Computed values

With B3LYP, we obtain for tetragonal CsAuBr3 perovskite a calculated VBM–CBM gap of 1.41 eV. When it is measured, the band gap is 1.6 eV.
With PBEsol, we obtain for the (010) surface plane of monoclinic Hf2CuGe2 [C2/m, #12] (slab thickness = 3.8 Å) a calculated VBM–CBM gap of 0.00 eV.
Calculations on a nanosheet of monoclinic KOsOBr4 [C2/m, #12] (2L) with HSE06+D3(BJ) yield a calculated VBM–CBM gap of 0.00 eV.
Calculations on tetragonal Cd4AsSe2I [I-4, #82] with HSE06 yield a calculated VBM–CBM gap of 1.35 eV.
With LDA, we obtain for the (010) surface plane of monoclinic Pb4SnSe4Te [Cm, #8] (slab thickness = 8.7 Å) a calculated VBM–CBM gap of 0.85 eV. In experiments on bulk Pb4SnSe4Te (alloy, Fm-3m), the band gap is 0.14 eV (300 K, handbook value).
With HSE12s, we obtain for the (100) surface plane of orthorhombic KH2N [P2_12_12, #18] (slab thickness = 9.2 Å) a calculated VBM–CBM gap of 3.18 eV.
Calculations on the (11-20) surface plane of hexagonal ordered ScTe0.5Se0.5 [P-6m2, #187] (slab thickness = 9.7 Å) with HSE06 yield a calculated VBM–CBM gap of 0.00 eV.
Calculations on a sheet of InSb5Te9 [Cm] (2 layers) with LDA yield a calculated VBM–CBM gap of 0.24 eV.